Calculated properties

When Fe7Ni2Rh (#156) is calculated with PET-OMat-S (machine-learned potential), the bulk modulus B is 119 GPa.

When Cl3CsV (#194) (+0.5% (0001) biaxial strain) is calculated with PBEsol+DMFT, the maximum dynamically screened moment of a d shell in the paramagnetic state is 2.914 μ_B and the largest instantaneous d-shell moment m_inst is 3.005 μ_B.

We ran AM05 on BaOsSbO6 (P312) and found that its magnetization M is 0.30 μB/atom.

We ran PBEsol on Bi2CaFeO6 (#146) and found that its ΔHf is -1.63 eV per atom.

We ran r²SCAN on Co2FeGa2Ir2Mn (#115) and found that its mean atomic volume is 12.9 Å³/atom.

We ran r²SCAN on Se2TiTl (#15) and found that its density is 5.662 g/cm^3, its mean distance to the closest neighbouring atom is 2.681 Å, its cell length a is 7.901 Å, its unit cell dimension b is 11.25 Å, its lattice constant c is 6.181 Å and its angle between the a and c axes of the conventional cell is 118.9 °.

When Rb2TlAs (Amm2) is calculated with PBEsol (remark: doubtful: the gap is so narrow that the bands may be inverted), the CBM effective mass is 0.38 m_e.

When InAlCl6 (C2) is calculated with EV93 (remark: doubtful), the directionally averaged hole effective mass (harmonic mean) is 2.684 m_e.

We ran r²SCAN on Fe2Pt3Al (Cmmm) (spins alternating (100) planes) and found that its magnetization M is 0.00 μB/atom.

We ran PBEsol on CsCl-type NpTe and found that its mean atomic volume is 25.0 Å³/atom.

When Se2Ta (#166) (+1.6% [1-100] uniaxial strain) is calculated with rev-vdW-DF2, the computed energy gap is 0.00 eV. When unstrained Se2Ta (P63/mmc) is measured, the band gap is 0 eV (a metal, no gap).

We ran rev-vdW-DF2 on HfS4Ti (#12) (remark: doubtful: the gap is so narrow that the bands may be inverted) and found that its directionally averaged hole effective mass (harmonic mean) is 0.321 m_e.

When AlCu5Ni2 (#12) is calculated with MACE-MPA-0 (machine-learned potential), the frequency of the lowest Γ-point optical mode (negative values denote imaginary frequencies) is 110.6 cm-1.

We ran DD-RSH-CAM on orthorhombic OPb (at p = 4 GPa) and found that its computed energy gap is 2.95 eV. As measured, OPb (massicot (β), Pbcm) at ambient pressure has a band gap of 2.8 eV (approximate value).

When GaGdRh (#63) is calculated with PBEsol, the density is 9.683 g/cm^3, the mean distance to the closest neighbouring atom is 2.707 Å, the cell length a is 3.613 Å, the unit cell dimension b is 10.80 Å, the lattice constant c is 5.800 Å and the smallest separation between any rhodium atom and another atom is 2.562 Å.

When Ge3Pt2Zr (#139) is calculated with PET-OMat-S (machine-learned potential), the frequency of the lowest Γ-point optical mode (negative values denote imaginary frequencies) is -83.79 cm-1.

When Fe5Pb (#123) (ferromagnetic (110) planes stacked antiferromagnetically) is calculated with vdW-DF, the computed energy gap is 0.00 eV.

When LuNbO4 (P2/c) is calculated with HSE06, the computed energy gap is 4.97 eV.

We ran LDA on Cs3FH2 (#164) (remark: doubtful: it includes the strain energy of another functional's geometry) and found that its total-energy difference E − E_Cmcm is -0.80 meV/atom.

We ran PBEsol on BIn3P4 (#166) (at p = 6 GPa) (remark: doubtful: the k-mesh, or the interpolation on it, may be too coarse) and found that its DOS within ~0.2 eV of EF is 0.376 states/eV per atom.

We ran r²SCAN on Ag3BiSe4 (#121) and found that its DOS within ~0.2 eV of EF is 0.514 states/eV per atom and its total-energy difference E − E_Pc is -29.79 meV/atom.

When O4SiSn (#149) (+3% equibiaxial strain in (0001), other strain components zero) is calculated with PBEsol, the strain energy Es is 17.59 meV/atom and the mean biaxial stress (tension positive) is 4.785 GPa.

We ran r²SCAN on BMg2Pt4 (#65) (-1% (001) biaxial strain) and found that its computed energy gap is 0.00 eV.

We ran PET-MAD-S 1.6 (machine-learned potential) on Sb2AsTe (C2/m) (remark: doubtful) and found that its mean atomic volume is 27.8 Å³/atom.